Computed values

## ruthenium monoaluminide in P2₁3
PET-OMat-S (machine-learned potential) results
enthalpy of formation: -0.46 eV/atom
experimental value: RuAl (Pm-3m): formation enthalpy -124.1 kJ/mol, or -0.6431 eV/atom (powder, direct synthesis calorimetry)

## tetragonal AISe
DFT-r2SCAN results
enthalpy of formation: -0.54 eV/atom
experimental value: formation enthalpy -241.8 kJ/mol

## Mo₃S₅Se, 2D slab
PET-OMat-S (machine-learned potential) results
enthalpy of formation: -0.86 eV/atom

## Co₄MoNb in F-43m
MACE-MPA-0 (machine-learned potential) results
enthalpy of formation: -0.06 eV/atom